Calculated properties

Vanadium-site S (site 2 of 3) in Ba5V5O14 (space group P-3m1, No. 164) (1/5 substitution) was studied in r²SCAN, where its maximum local spin moment equals 1.849 μ_B.
Cs2MnSe2 (space group Ibam, No. 72) was studied in r²SCAN (remark: not the ground state), where its maximum local spin moment equals 4.450 μ_B.
Within PBEsol+U, PbPoMnO6 (space group P312, No. 149) is found to have a maximum local spin moment of 2.972 μ_B.
Within HSE06, NiSnO3(0001) surface (space group R-3, No. 148) (t_film = 9.2 Å) is found to have a maximum local spin moment of 1.725 μ_B.
tetragonal spinel CuCr2O4 was studied in HSE06 (remark: doubtful), where its maximum local spin moment equals 2.866 μ_B. In experiments on CuCr2O4 (I41/amd), the ordered moment is 2.61 μB (for Cr, the total of its ferrimagnetic and antiferromagnetic components, at 2 K, by neutron diffraction, on a powder).
A neutral In vacancy defect in ordered Sc0.25In0.25Al0.5N (space group P3m1, No. 156) (supercell of 32 atoms) was studied in r²SCAN (remark: doubtful), where its maximum local spin moment equals 0.509 μ_B.
Within r²SCAN, Cr2InCl6(11-20) surface (space group P-31m, No. 162) (t_film = 6.2 Å) is found to have a maximum local spin moment of 3.168 μ_B.
double perovskite La2FeCoO6 (space group R-3, No. 148) was studied in PBEsol+U, where its maximum local spin moment equals 4.444 μ_B.
Rb2KMnF6 (space group I4/m) was studied in LDA, where its maximum local spin moment equals 3.814 μ_B.
Within HSE06, MgLa2MnO6(11-20) surface (space group R-3, No. 148) (t_film = 11.0 Å) (remark: doubtful: the result may have an error that comes from the set-up or the analysis) is found to have a maximum local spin moment of 2.684 μ_B.
Within r2SCAN+rVV10, a neutral native Te interstitial in BaFeTeO6 (space group P312, No. 149) (supercell of 27 atoms) is found to have a maximum local spin moment of 3.968 μ_B.
The (11-20) surface of MgInVCl6 (space group P312) (9.5 Å film) was studied in r²SCAN (remark: doubtful: the result may have an error that comes from the set-up or the analysis), where its maximum local spin moment equals 1.830 μ_B.
CrZrCN(11-20) surface (space group R3m, No. 160) (t_film = 7.9 Å) was studied in HSE12s (remark: not the ground state), where its maximum local spin moment equals 2.539 μ_B.
Co2Ni3Al2 (space group C2/m, No. 12) was studied in HSE06 (remark: doubtful: the cells may be in different spin or electronic states, so their differences needn't come from the stated change), where its maximum local spin moment equals 2.027 μ_B.
double perovskite La2ZnIrO6(010) surface (t_film = 5.7 Å) was studied in r²SCAN, where its maximum local spin moment equals 0.519 μ_B.
KMnF3 (space group I4/mcm, No. 140) was studied in DD-RSH-CAM (remark: not the ground state), where its maximum local spin moment equals 4.727 μ_B. In the lab, KMnF3 (Pnma) shows an ordered moment of 4.8 μB (for Mn, give or take 0.2, at 10 K, by neutron diffraction, on a powder).
Within r²SCAN, RbKMnF6 (space group F-43m, No. 216) is found to have a maximum local spin moment of 2.573 μ_B.
Within LDA, a sheet of InCrS3 is found to have a maximum local spin moment of 3.261 μ_B.
Within GGA-PBEsol, MgCu2P2O8 (space group C2, No. 5) is found to have a maximum local spin moment of 0.647 μ_B.
A nanosheet of AgCoCl3 was studied in r2SCAN+rVV10, where its maximum local spin moment equals 2.551 μ_B.
Within GGA-PBEsol, Na2Li2IrO4 (space group C2/m, No. 12) is found to have a maximum local spin moment of 0.517 μ_B.
Within r²SCAN, FeBi2F8(010) surface (space group C2/m, No. 12) (t_film = 7.3 Å) is found to have a maximum local spin moment of 3.518 μ_B.
CaV2O5 (space group P21/m) was studied in OFR2, where its maximum local spin moment equals 0.941 μ_B.
Within GGA-PBEsol, TiVO4(010) surface (space group P21/m, No. 11) (t_film = 5.5 Å) is found to have a maximum local spin moment of 0.769 μ_B.